Calculations on MgAl2Ge2O8 (Cmce) with DD-r2SCANH with spin-orbit coupling yield an excess of the least direct gap over the band gap by DD-r2SCANH of 0.08 eV.

With r2SCAN meta-GGA, we obtain for NiSi2P3 (P1) (spin-restricted) a volume of 17.1 Å³/atom.

Calculations on SnLi2O3 (C2/c) (temperature: 300) with Boltzmann equation in PET-MAD, on a structure that the potential relaxed and DFT didn't yield a share of the heat-carrying phonons' scattering that is by four-phonon collisions at 300 K by the Boltzmann equation in a learned potential of 18 % and a free path beyond which half of the heat is carried at 300 K by the Boltzmann equation in a learned potential of 5.5 nm.

With r2SCAN meta-GGA, we obtain for ZrTaTcOs (F-43m) a net magnetic moment of 0.00 μB/atom.

With r2SCAN meta-GGA, we obtain for PbI2 (P42/nmc) an electronic permittivity by r2SCAN of 6.33. In the lab, PbI2 (P-3m1) shows an electronic permittivity of 7.2 (single crystal, in the basal plane, 300 K, spectroscopic ellipsometry).

With r2SCAN+rVV10, we obtain for BiSrO2Br (Cmcm) a net magnetic moment of 0.00 μB/atom.

Calculations on TlLi3Cl6 (R3) with r2SCAN+rVV10 yield a static dielectric constant of 10.5.

Calculations on Ti2ZrK6O9 (Cm) with r2SCAN meta-GGA yield a formation energy of -2.66 eV/atom.

With r2SCAN+U, we obtain for VNiCs2I6 (Fm-3m) a density of 4.99 g/cm³ and an energy above competing phases of 96 meV/atom.

With r2SCAN meta-GGA, we obtain for BiAgS2 (R-3m) a net magnetic moment of 0.00 μB/atom.

Calculations on WNb2 (Cmme) with isotropic Eliashberg theory in r2SCAN yield a superconducting temperature by isotropic Eliashberg theory in r2SCAN of 9.4 K.

With r2SCAN+rVV10, we obtain for InNaTe2 (I-42d) a bulk modulus of 20 GPa.